First-principles data

compound & symmetry & case & functional & remark & result & measured \\
\hline
Mg₂SiO₄ (magnesium orthosilicate) & Cmc2₁ & under 5 GPa pressure & PBEsol+D3(BJ) & - & atomic volume 8.4 Å^3/atom & Mg2SiO4 (Pnma) at ambient pressure: volume = 10.37 Å³/atom (diffraction) \\
Cd1 Se3 Te1 Zn3 & Pmm2 & under uniaxial strain of +2.4% in the [010] direction, other dimensions fixed & r2SCAN meta-GGA & without LO-TO splitting & highest optical phonon frequency at Γ 214 cm-1 & - \\
Al2 Li1 Na1 S4 & I4̄ & - & TM & - & atomic volume 20.8 Å^3/atom & - \\
CdI2-type silicon disulfide & - & uniaxial strain ε = +0.5% along [112̄0] & r2SCAN+D3(BJ) & - & lowest zone-center optical phonon frequency (negative if imaginary) 240.2 cm-1; mean phonon thermal conductivity κph at a temperature of 300 K 24.84 W/mK; in-plane (⊥ c) lattice thermal conductivity at 300 K 35.81 W/mK; c-axis component of the lattice thermal conductivity tensor at 300 K 2.884 W/mK; directionally averaged lattice thermal conductivity at 300 K without isotope scattering 25.17 W/mK & - \\
Mn2AlB2 MAB phase & Cmmm & +3% biaxial strain in the (001) plane & r2SCAN meta-GGA & - & lowest zone-center optical phonon frequency (negative if imaginary) 225.4 cm-1 & - \\
Hf2 Mo1 Pd1 & Fm3̄m & - & DFT (PBEsol) & - & formation energy per atom -0.43 eV/atom & - \\
C2 Nb1 Ti1 & P6̄m2 & - & MACE-MPA-0 (machine-learned potential) & without LO-TO splitting & highest optical phonon frequency at Γ 576 cm-1 & - \\
B4PAsSb2 & Amm2 & -1.5% biaxial strain in the (010) plane & DFT (PBEsol) & - & atomic volume 14.7 Å^3/atom & - \\
N1 Nb1 Zr1 & P4/nmm & - & AM05 & - & density of states within about 0.2 eV of the Fermi energy 0.691 states/eV per atom & - \\
w-boron nitride & P6₃mc & uniaxial strain ε = -4.5% along [112̄0] & r2SCAN meta-GGA & - & a 2.530 Å; cell length c 4.220 Å; D_calc 3.619 g/cm3; mean nearest-neighbour (NN) spacing 1.524 Å; shortest N nearest-neighbour distance 1.524 Å; longest N bond length in the first coordination shell 1.578 Å & unstrained BN (w-BN, P63mc): a = 2.55, c = 4.213 Å (298 K, X-ray structural analysis); unstrained BN (wurtzite, P63mc): density = 3.48 g/cm³ (300 K) \\
Ag9 Au1 & P4/mmm & - & PET-OMat-S (machine-learned potential) & - & B0 91 GPa & - \\
P1 Sc1 Se1 Zr1 & R3m & - & SCAN+rVV10 & - & atomic volume 19.5 Å^3/atom & - \\
C4 Nb1 Si1 V2 & P3m1 & - & HSE06 hybrid DFT & without LO-TO splitting & highest optical phonon frequency at Γ 766 cm-1 & - \\
B2 Ir3 La1 & P6/mmm & - & PET-OMat-S (machine-learned potential) & - & atomic volume 14.1 Å^3/atom & volume = 13.82 Å³/atom (diffraction) \\
ZrTiMo & P3m1 & - & r2SCAN+rVV10 & - & density of states within about 0.2 eV of the Fermi energy 0.894 states/eV per atom; average Fermi velocity 2.970 10⁵ m/s & - \\
Ca1 N1 Pt1 & P4₂/mmc & ε_biax = +1.5% in the (110) plane & r2SCAN+SOC & - & atomic volume 17.0 Å^3/atom & - \\
zinc-blende magnesium telluride & - & uniaxial strain ε = -1.2% along [110] & vdW-DF & - & energy difference ΔE with respect to the unstrained lattice 0.545 meV/atom; applied uniaxial stress (σ > 0 for tension) -0.449 GPa & - \\
B2 PdCu & Pm3̄m & under 12 GPa pressure & DFT (PBEsol) & - & density of states within about 0.2 eV of the Fermi energy 0.949 states/eV per atom; average Fermi velocity 3.219 10⁵ m/s & - \\
Br1 O6 Pd1 Rb1 & P312 & with the lattice vectors of CsPdO₆Br & r2SCAN+D3(BJ)-ATM & - & lowest zone-center optical phonon frequency (negative if imaginary) 49.43 cm-1; mean high-frequency relative permittivity 4.273; orientationally averaged refractive index in the long-wavelength limit 2.067 & - \\
Ca1 Cu4 P2 & R3̄m & - & r2SCAN meta-GGA & - & a 3.994 Å; cell length c 22.37 Å; D_calc 5.742 g/cm3; mean nearest-neighbour (NN) spacing 2.424 Å; shortest P nearest-neighbour distance 2.326 Å; longest P bond length in the first coordination shell 2.344 Å & - \\
La3Tl2Ga & P-3m1 & - & r2SCAN+SOC & - & atomic volume 29.8 Å^3/atom & - \\
Co1 Mo1 Ta2 & P4/mmm & - & r2SCAN meta-GGA & without LO-TO splitting & highest optical phonon frequency at Γ 259 cm-1 & - \\
S1 Se2 Sn5 Te2 & I4mm & with the lattice vectors of Pb₅SSe₂Te₂ & CAM-B3LYP+SOC & - & computed bandgap 2.58 eV & - \\
As2 Cu1 O2 Y2 Zn1 & P4̄m2 & under biaxial strain of +2.4% in the (110) plane, other dimensions fixed & HSE06 hybrid DFT & without LO-TO splitting & highest optical phonon frequency at Γ 526 cm-1 & - \\
Al1 Ir1 Ru1 Zr1 & F4̄3m & - & DFT (PBEsol) & - & speed of sound (longitudinal, polycrystalline) 5.764 km/s; vt (polycrystal) 3.147 km/s; elastic-constant Debye temperature TD 421.1 K & - \\
Ga1 Ge3 Ti2 & Amm2 & - & HSE06 hybrid DFT & - & formation energy per atom -0.48 eV/atom & - \\
BaTiF6 & R-3m & +2.4% uniaxial strain along [11-20] & DFT (PBEsol) & - & energy difference ΔE with respect to the unstrained lattice 1.656 meV/atom; applied uniaxial stress (σ > 0 for tension) 1.510 GPa & - \\
Cd1 S3 Si1 & R3̄ & - & vdW-DF-C09 & - & atomic volume 18.9 Å^3/atom & - \\
In3Ga3AlSb7 & R3m & - & DFT (PBEsol) & - & lowest zone-center optical phonon frequency (negative if imaginary) 21.57 cm-1 & - \\
Ge1 Mo1 O2 & R3̄m & uniaxial strain ε = -2% along [112̄0] & HSE06 hybrid DFT & doubtful & density of states within about 0.2 eV of the Fermi energy 0.279 states/eV per atom & - \\
Au2 Ca1 Se2 & P3̄m1 & - & DFT-LDA & - & c44 1.95 GPa; ν (Hill average) 0.423 & - \\
Fe1 Nb1 Pd1 Pt1 & I4̄m2 & - & DFT (PBEsol) & - & formation energy per atom -0.34 eV/atom & - \\